Cs<sub>2</sub>PbSnCl<sub>6</sub> [P4/mmm], [110], [001] shear strain component = +1.8% / DFT (PBEsol) / hole eff. mass (directional harmonic avg.) 0.117 m0 / strain energy E<sub>s</sub> 0.170 meV/atom / shear stress 0.090 GPa
Bi2Te2Se, sheet / DFT (PBEsol) / conduction band minimum below the vacuum level 4.59 eV
TaVO5 [P2/m] / HSE06 hybrid DFT / calculated VBM–CBM gap 1.55 eV
α-TeVO<sub>4</sub> [P2<sub>1</sub>/c], +3% axial strain in the [100] direction / DFT (PBE) / longest V bond length in the first coordination shell 2.084 Å / average strain perpendicular to the loading direction -0.479 %
Au<sub>3</sub>TaSe<sub>3</sub>S [R3m] / SevenNet-l3i5 (machine-learned potential) / E<sub>form</sub> -0.39 eV atom⁻¹
manganese selenide (MnSe) [R-3m], under 2 GPa / DFT (PBE) / lattice parameter a 3.787 Å / c lattice constant 9.234 Å / crystal density 5.817 g/cm3 / mean nearest-neighbour (NN) spacing 2.674 Å / d<sub>min</sub>(Se–first shell) 2.674 Å / longest Se bond length in the first coordination shell 2.674 Å; vs experiment: MnSe (cubic, Fm-3m) at ambient pressure: density 5.59 g/cm³ (288 K)
CuInO2 [P4mm] / PW91 (remark: doubtful: it includes the strain energy of another functional's geometry) / E<sub>form</sub> -0.71 eV atom⁻¹
gallium phosphate (GaPO<sub>4</sub>) [I-4] / SevenNet-0 (machine-learned potential) (remark: without LO-TO splitting) / highest phonon wavenumber at q = 0 (without LO–TO splitting) 1002 cm-1
Cd<sub>2</sub>Hg<sub>3</sub>Se<sub>2</sub>Te<sub>3</sub> [Imm2], (001) plane strained biaxially by -3% / DFT (PBE) / strain energy E<sub>s</sub> 7.762 meV/atom / average in-plane normal stress (+ tensile, − compressive) -1.212 GPa
AgInSeS [I2<sub>1</sub>2<sub>1</sub>2<sub>1</sub>] / DFT (PBEsol) / atomic volume 25.5 Å^3/atom
SrPbTi2O6 [I4mm], -2.25% uniaxial strain along [001], other dimensions held / DFT (PBEsol) / strain energy E<sub>s</sub> 3.009 meV/atom / tension-positive uniaxial stress -3.740 GPa
cubic vanadium carbide / WC / c<sub>44</sub> 197.2 GPa / ν<sub>VRH</sub> 0.218 / longitudinal wave velocity of the polycrystalline aggregate 10.27 km s⁻¹ / transverse sound velocity v<sub>t</sub> of the polycrystalline aggregate 6.162 km s⁻¹ / elastic-constant Debye temperature T<sub>D</sub> 983.9 K; vs experiment: Poisson's ratio 0.22 (298 K)
WMoSe<sub>3</sub>Te [P3m1], -1.6% axial strain in the [0001] direction / HSE06 hybrid DFT / calculated VBM–CBM gap 0.99 eV
PtCoOSe [R3m], +3% axial strain in the [11-20] direction / DFT (PBE) / atomic volume 14.4 Å^3/atom
Fe [I4/mmm] / DFT (PBE) / atomic volume 10.8 Å^3/atom; vs experiment: Fe (Im-3m): volume 11.77 Å³/atom (300 K, diffraction)
HfPbSe2Te2, sheet, on the lattice of HfSnSe2Te2 / HSEsol / calculated VBM–CBM gap 0.00 eV
MgGeO2 [P4mm], at 1.5 GPa / HSE06@PBE / calculated VBM–CBM gap 2.10 eV
t-zirconia, under 2 GPa / DFT (PBE) (remark: without LO-TO splitting) / highest phonon wavenumber at q = 0 (without LO–TO splitting) 629 cm-1; vs experiment: ZrO2 (tetragonal, P42/nmc) at ambient pressure: highest zone-centre phonon 648 cm⁻¹ (powder, Raman spectroscopy)
In6PAs5 [Cm] / HSE06 hybrid DFT / calculated minimum vertical band gap 0.499 eV
LuAP (LuAlO<sub>3</sub>) [P6<sub>3</sub>/mmc] / DFT (PBE) / hole eff. mass (directional harmonic avg.) 1.180 m0
Y<sub>2</sub>Mn<sub>2</sub>O<sub>3</sub>S<sub>3</sub> [P-4m2] / DFT (PBEsol) / net magnetization 0.71 μB/atom
GeSi<sub>2</sub> [I-4m2], (001) plane strained biaxially by -0.5% / GFN1-xTB (tight binding) / strain energy E<sub>s</sub> 0.438 meV/atom / average in-plane normal stress (+ tensile, − compressive) -0.619 GPa
InGaSb<sub>2</sub> [Ima2] / PET-MAD-S 1.6 (machine-learned potential) / bulk modulus B<sub>0</sub> 44 GPa
VReS4 [P-6m2, No. 187], under 6 GPa pressure / r²SCAN+rVV10 / near-Fermi-level density of states (DOS, window half-width ≈ 0.2 eV) 0.846 states/eV per atom
Ga4Al4As7Sb [Pm], -1% uniaxial strain along [001] / PBE+D4 / calculated minimum vertical band gap 0.459 eV
Ga<sub>3</sub>AlP<sub>4</sub> [Pmm2], [100], [010] shear strain component = +2.25% / DFT (PBEsol) / static dielectric constant ε<sub>0</sub> 12.2
GaScB<sub>2</sub>N<sub>4</sub> [Cm], same cell size and shape as GaAlB<sub>2</sub>N<sub>4</sub> / r²SCAN+rVV10 / calculated minimum vertical band gap 2.884 eV
DyZnTl [P6<sub>3</sub>/mmc] / MACE-MPA-0 (machine-learned potential) / atomic volume 22.8 Å^3/atom
MnCoPtNi [Pmm2], (100) plane strained biaxially by +0.5% / TPSS / calculated VBM–CBM gap 0.00 eV
Hg4TeSeS2 [Cm, No. 8] / r2SCAN meta-GGA (remark: doubtful) / atomic volume 29.2 Å^3/atom
lead hafnate (PbHfO<sub>3</sub>) [P4mm] / DFT (PBEsol) / calculated VBM–CBM gap 2.19 eV; vs experiment: PbHfO3 (perovskite, Pbam): band gap 3.4 eV (optical measurement)
YAlN<sub>2</sub> [R-3m] / WC / effective mass of electrons 0.31 m0